Computed values

crystal & symmetry & case & theory & remark & result & measured \\
\hline
monoclinic ordered Hf$_{0.25}$Ti$_{0.75}$O$_2$ & P2, monoclinic & neutral V$_{\mathrm{Ti}}$ (site 1 of 3), 24-atom cell & PBE & - & net spin moment of the cell 4 μB; largest spin moment on one atom 0.420 μB & - \\
Ta2O5 & Cmmm & Nb substituting for Ta, 1 in 8 & PBEsol & - & lattice constant a 3.844 Å; lattice constant b 13.02 Å; lattice constant c 3.863 Å; mean distance from the doped site to its 6 nearest neighbours 1.994 Å; change in volume per atom -0.081 % & - \\
cubic europium monoxide & Fm-3m, cubic & (001) surface plane, 5.1 Å film & PBE & - & largest spin moment on one atom 6.559 μB & - \\
NbMoC2 & P-3m1 & - & PET-MAD-S 1.6 (machine-learned potential) & - & elastic constant C44 199.8 GPa; Poisson's ratio (Hill average) 0.233 & - \\
Sr2ZrSnO6 & I4/m & - & rigid-ion Morse (force field) & - & volume 14 Å³/atom & - \\
SrAg2 & Imma & - & PBE & - & lattice constant a 4.849 Å; lattice constant b 7.771 Å; lattice constant c 8.390 Å & a = 4.817, b = 7.71, c = 8.263 Å (diffraction, on the paper's own axes) \\
trigonal Al$_6$AsP$_5$ & P31m, trigonal & - & PBE & - & mean electron mass 0.33 m_e & - \\
monoclinic TiGeO$_4$ & P2$_1$/c, monoclinic & (001) surface plane, 9.8 Å film & HSE06 & - & ionization energy 8.0 eV & - \\
C14 MgZn$_2$ & - & Li$_{\mathrm{Mg}}$, 8.33% Li & r2SCAN & - & density of states within about 0.4 eV of the Fermi level 0.235 states/eV per atom & - \\
rock salt boron nitride & - & - & MACE-MPA-0 (machine-learned potential) & - & highest zone-centre vibration of the computed cell 873.5 cm⁻¹ & - \\
tetragonal TaWMo$_{10}$ & I4/mmm, tetragonal & - & PET-OMAD-S (machine-learned potential) & - & energy of formation 0.0 eV/atom & - \\
tetragonal NbWCr$_2$N$_2$ & P4mm, tetragonal & - & MACE-MPA-0 (machine-learned potential) & - & energy of formation -0.5 eV/atom & - \\
monoclinic BiSbTe$_3$ & P2$_1$/m, monoclinic & free-standing 2D crystal, 2 layers & LDA & - & calculated smallest direct gap 0.569 eV & - \\
Tl3AlGa2Se5Te & Cm & - & PBE+D3(BJ) & - & energy of formation -0.3 eV/atom & - \\
monoclinic ordered Cd$_{0.5}$Hg$_{0.5}$GaAlTe$_4$ & C2, monoclinic & - & PBE & doubtful: it includes the strain energy of another functional's geometry & energy of mixing from HgGaAlTe4 and CdGaAlTe4 in the I-4 structure -0.055 meV/atom & - \\
orthorhombic TiTaSi$_4$ & F222, orthorhombic & Sc$_{\mathrm{Ta}}$, 16.7% Sc & rSCAN & - & density of states within about 0.4 eV of the Fermi level 0.261 states/eV per atom & - \\
CoAgAl & P3m1 & Cd substituting for Ag, 1 in 9 & MACE-MPA-0 (machine-learned potential) & - & substitution energy -0.3 eV & - \\
rhombohedral ordered Hg$_{0.5}$Zn$_{0.5}$S & R3m, rhombohedral & neutral Zn$_{\mathrm{Hg}}$, 28-atom cell & PBE & - & mean outward shift of the defect site's first shell of neighbours -0.183 Å; largest shift of a host atom 0.212 Å & - \\
γ-nickel & - & - & PBEsol & - & lattice constant a 3.464 Å; density 9.383 g/cm³; mean distance to the nearest neighbour 2.449 Å; shortest distance between two atoms 2.449 Å & a = 3.524 Å (face-centered cubic, 300 K), density 8.9 g/cm³ (cubic, 293 K) \\
rhombohedral InGaO$_3$ & R-3, rhombohedral & (0001) surface plane, 14.3 Å film & PBE0@PBE & - & calculated smallest direct gap 3.782 eV & bulk InGaO3 (β-Ga2O3 type, C2/m): band gap 3.3 eV (approximate) \\
rhombohedral TaWB$_2$ & R-3m, rhombohedral & neutral V$_{\mathrm{B}}$, 28-atom cell & PBE & - & density of states within about 0.4 eV of the Fermi level 0.281 states/eV per atom & - \\
hexagonal ordered W$_{0.5}$Mo$_{0.5}$S$_2$ & P-6m2, hexagonal & - & PBE+D3(BJ) & - & calculated widest gap near the Fermi level 0.795 eV; calculated gap between filled and empty levels 0.795 eV & W0.5Mo0.5S2 (alloy, P63/mmc): band gap 1.4 eV (photoluminescence at ambient conditions) \\
orthorhombic ordered In$_{0.4}$Ga$_{0.6}$Sb & Imm2, orthorhombic & - & r2SCAN & - & energy of formation -0.2 eV/atom & - \\
PtNiGeSi & P21/m & (010) surface, 7.1 Å film & r2SCAN & - & work function 4.8 eV & - \\
trigonal silver aluminum telluride & P3m1, trigonal & - & PBE & doubtful: it includes the strain energy of another functional's geometry & energy of formation -0.2 eV/atom & - \\
rhombohedral WSSe & R3m, rhombohedral & - & PBE+D3(BJ) & - & energy of formation -0.7 eV/atom & - \\
chi-WCo$_3$ & - & (0001) surface plane, 6.1 Å film & PBE & doubtful: it includes the strain energy of another functional's geometry & surface energy 3.0 J/m2 & - \\
orthorhombic TaMo & Cmmm, orthorhombic & (100) surface plane, 6.4 Å film & r2SCAN & - & density of states within about 0.2 eV of the Fermi level 1.563 states/eV per atom & - \\
tetragonal LaSi$_2$TaO$_8$ & I-4m2, tetragonal & (100) surface plane, 6.9 Å film & SevenNet-0+D3(BJ) (machine-learned potential) & - & surface energy 0.7 J/m2 & - \\
α-platinum dioxide & P-3m1, trigonal & free-standing 2D crystal, 2 layers & PBEsol & - & ionization energy 7.2 eV & - \\
cubic DyNiSb & F-43m, cubic & - & r2SCAN & - & volume 21 Å³/atom & volume 20.92 Å³/atom (diffraction) \\
tetragonal NbW$_2$ & I4/mmm, tetragonal & (100) surface plane, 8.0 Å film & PBE & - & surface energy 3.6 J/m2 & - \\